Calculated properties

| formula | symmetry | case | functional | remark | calculated band gap E<sub>g</sub> [eV] | measured |
|---|---|---|---|---|---|---|
| Ga1 La2 Rh3 | R-3m | - | r2SCAN meta-GGA | - | 0.00 | - |
| ordered Mg<sub>0.25</sub>Zn<sub>0.75</sub>Se | P-43m | - | HSE06 hybrid DFT | - | 2.64 | - |
| ThMg2Si2 | P4/mmm | - | r2SCAN meta-GGA | - | 0.00 | - |
| Ca1 N2 Zn2 | P-3m1 | - | HSE06 hybrid DFT | - | 1.89 | band gap = 1.8 eV (trigonal P-3m1, powder, 300 K, diffuse reflectance) |
| α-NaFeO2-type KErSe<sub>2</sub> | - | - | DD-RSH-CAM | 4f levels left out | 3.31 | - |
| Ce1 Cu1 Si1 | P6<sub>3</sub>/mmc | - | r2SCAN meta-GGA | - | 0.00 | - |
| Cu1 Mn1 Zr4 | I422 | spin polarisation off | r2SCAN meta-GGA | - | 0.00 | - |
| Ag3 Te4 Zr1 | P-43m | - | r²SCAN+rVV10 | - | 0.00 | - |
| Hf2 O6 Ti1 | Pbcn | - | r2SCAN meta-GGA | - | 3.82 | - |
| YAP (yttrium monoaluminate) | - | - | HSE06 hybrid DFT | - | 7.44 | - |
| Ca7Ge3N2 | Cmmm | - | HSE06 hybrid DFT | - | 0.00 | - |
| Ba2 O8 P2 Zn1 | C2/m | - | r2SCAN meta-GGA | - | 4.17 | - |